## MgO (space group F-43m)
rSCAN results
calculated widest gap near the Fermi level: 4.320 eV
calculated gap between filled and empty levels: 4.320 eV
lab value: MgO (rocksalt, Fm-3m): band gap 7.77 eV (300 K)

## Hg6Si2O7 (space group C2/m), Ge substituting for Si, 1 in 4
DFT (LDA) results
calculated widest gap near the Fermi level: 1.421 eV
calculated gap between filled and empty levels: 1.421 eV

## Ge3N4 (germanium nitride) (space group I-43d, #220)
DFT (PBE) results
calculated widest gap near the Fermi level: 1.494 eV
calculated gap between filled and empty levels: 1.494 eV

## polar orthorhombic zirconium dioxide, neutral v_O center (4-fold site), 24-site supercell
HSE06@PBE results
calculated widest gap near the Fermi level: 3.305 eV
calculated gap between filled and empty levels: 1.961 eV
lab value: undoped ZrO2 (phase not stated): band gap 5.6 eV

## K1 Mg1 P1 (space group P4/nmm, #129), neutral P_i center, 24-site supercell
hybrid DFT (HSE06) results
remark: doubtful
calculated widest gap near the Fermi level: 0.502 eV
net spin moment of the cell: 0.500 μB
largest spin moment on one atom: 0.068 μB

## CdTe (cadmium telluride)
DFT (r2SCAN) results
calculated widest gap near the Fermi level: 1.150 eV
calculated gap between filled and empty levels: 1.150 eV
lab value: band gap 1.5 eV (zinc blende)

## HfGeZrTiO8 (space group C2), neutral O vacancy (next to 1 Ti), 24-atom cell
WC results
calculated widest gap near the Fermi level: 2.356 eV
calculated gap between filled and empty levels: 0.537 eV

## Al2 Nb1 O8 Ta1 (space group Pnc2, #30), W_Ta center, 1 out of 4
PBE0 results
calculated widest gap near the Fermi level: 2.707 eV
calculated gap between filled and empty levels: 2.070 eV
net spin moment of the cell: 1 μB

## cubic perovskite potassium magnesium fluoride (space group Pm-3m, #221), Bi_Mg center, 1 out of 7
PBE+U+D3 results
calculated widest gap near the Fermi level: 4.781 eV
calculated gap between filled and empty levels: 0.000 eV

## Zn3S2Se (space group P3m1)
HSE03 results
calculated widest gap near the Fermi level: 2.591 eV
calculated gap between filled and empty levels: 2.591 eV

## Rb2SnO2 (space group P212121)
B3LYP results
calculated widest gap near the Fermi level: 3.592 eV
calculated gap between filled and empty levels: 3.592 eV

## β-bismuth monoiodide, Br_I center (site 1 of 2), 1 out of 12
DFT (LDA) results
calculated widest gap near the Fermi level: 0.472 eV
calculated gap between filled and empty levels: 0.472 eV
lab value: BiI (C2/m): band gap 0.12 eV (at 316 K, by angle-resolved photoemission, on a single crystal)

## 3C-aluminum nitride, Ge_Al center, 1 out of 27
PBE+D3 results
calculated widest gap near the Fermi level: 3.276 eV
calculated gap between filled and empty levels: 0.000 eV
lab value: undoped AlN (zincblende, F-43m): band gap 5.34 eV

## ordered Sn0.2Si0.8C (space group I-4, #82), neutral v_C center (next to 3 Si and 1 Sn), 30-site supercell
HSE06+D3(BJ) results
calculated widest gap near the Fermi level: 1.342 eV
calculated gap between filled and empty levels: 1.105 eV

## ordered InAs0.4Sb0.6 (space group Cm, #8), neutral v_In center (site 4 of 5), 30-site supercell
BLYP results
remark: doubtful: the moment doesn't fit the electron count, so bands are partly filled on this k-mesh
calculated widest gap near the Fermi level: 0.203 eV
calculated gap between filled and empty levels: 0.000 eV
lab value: undoped InAs0.4Sb0.6 (alloy, F-43m): optical gap 0.1 eV (298 K, approximate composition of gap minimum; may be raised by Moss-Burstein shift, optical absorption)

## ordered Zr0.25Ti0.75O2 (space group Pm, #6)
DFT (PBE) results
calculated widest gap near the Fermi level: 2.860 eV
calculated gap between filled and empty levels: 2.860 eV

## AlGa2N3 (space group Imm2), neutral Al vacancy, 30-atom cell
PBE0@PBE results
remark: doubtful
calculated widest gap near the Fermi level: 1.562 eV
lab value: AlGa2N3 (alloy, P63mc): band gap 4.09 eV (film, photoluminescence peak)

## Al4 As1 P2 Sb1 (space group Pm, #6)
DFT (r2SCAN) results
calculated widest gap near the Fermi level: 0.900 eV
calculated gap between filled and empty levels: 0.900 eV

## Al2 Cd1 Ga2 Mg1 O8 (space group Imm2, #44), neutral Li_i center, 28-site supercell
WC results
calculated widest gap near the Fermi level: 2.590 eV
calculated gap between filled and empty levels: 0.000 eV

## 2H-gallium phosphide, Ge_P center, 1 out of 18
DFT (PBE) results
calculated widest gap near the Fermi level: 1.038 eV
calculated gap between filled and empty levels: 0.000 eV
lab value: GaP (P63mc): band gap 2.19 eV (nanostructure, film, 10 K, photoluminescence excitation)

## ordered Mo0.5W0.5S2 (space group P-6m2, #187), neutral O_i center, 24-site supercell
PBE0@PBE results
calculated widest gap near the Fermi level: 1.968 eV
calculated gap between filled and empty levels: 1.968 eV
lab value: undoped Mo0.5W0.5S2 (alloy, P63/mmc): band gap 1.4 eV (photoluminescence at ambient conditions)

## Al1 Ga5 Se6, neutral Se_Ga center (site 3 of 3) in a sheet, 36-site supercell
HSE06@PBE results
calculated widest gap near the Fermi level: 0.928 eV
calculated gap between filled and empty levels: 0.780 eV
net spin moment of the cell: 1 μB
largest spin moment on one atom: 0.220 μB

## Be1 Cd3 S6 Zn2 (space group P3m1, #156), neutral Xe_i center, 36-site supercell
PBE0@PBE results
calculated widest gap near the Fermi level: 2.753 eV
calculated gap between filled and empty levels: 2.753 eV

## MgZnSi2O6 (space group R3)
DFT (PBEsol) results
calculated widest gap near the Fermi level: 4.569 eV
calculated gap between filled and empty levels: 4.569 eV

## Ge1 N4 Sn2 (space group Pm, #6)
rSCAN results
calculated widest gap near the Fermi level: 0.700 eV
calculated gap between filled and empty levels: 0.700 eV

## tetragonal SrTiO3 (space group I4/mcm), Br substituting for O (4-fold site), 16.7% Br
DFT (PBEsol) results
calculated widest gap near the Fermi level: 3.173 eV
calculated gap between filled and empty levels: 0.000 eV
lab value: undoped SrTiO3 (perovskite, I4/mcm): band gap 3.26 eV (single crystal, 3 K, optical absorption)

## Mg8 S6 Se1 Te1 (space group Cm, #8), Al_Mg center (site 6 of 8), doped with 12.5% aluminum
PBE+D3(BJ) results
calculated widest gap near the Fermi level: 1.251 eV
calculated gap between filled and empty levels: 0.000 eV

## GeSi2N4 (space group Cc), O substituting for N (site 2 of 4), 1 in 16
DFT (PBE) results
calculated widest gap near the Fermi level: 2.768 eV
calculated gap between filled and empty levels: 0.000 eV

## Ge1 Si2 (space group Cm, #8)
DFT (r2SCAN) results
calculated widest gap near the Fermi level: 0.733 eV
calculated gap between filled and empty levels: 0.733 eV

## red lead (Pb3O4), Sn_Pb center (6-fold site), 1 out of 12
HSE06@PBE results
calculated widest gap near the Fermi level: 2.094 eV
calculated gap between filled and empty levels: 2.094 eV
lab value: undoped Pb3O4 (red lead, P42/mbc): band gap 2.25 eV

## Al2PAs (space group R3m), under +0.5% of biaxial strain in the (0001) plane ({111} on the underlying cubic axes)
MS2 results
calculated widest gap near the Fermi level: 1.771 eV
calculated gap between filled and empty levels: 1.771 eV

## ordered Mg0.25Zn0.75O (space group Pm, #6), N_O center (site 3 of 4), doped with 25% nitrogen
DFT (LDA) results
calculated widest gap near the Fermi level: 1.036 eV
calculated gap between filled and empty levels: 0.000 eV
lab value: Mg0.25Zn0.75O (alloy, wurtzite, P63mc): band gap 3.8 eV (film, 300 K, optical absorption)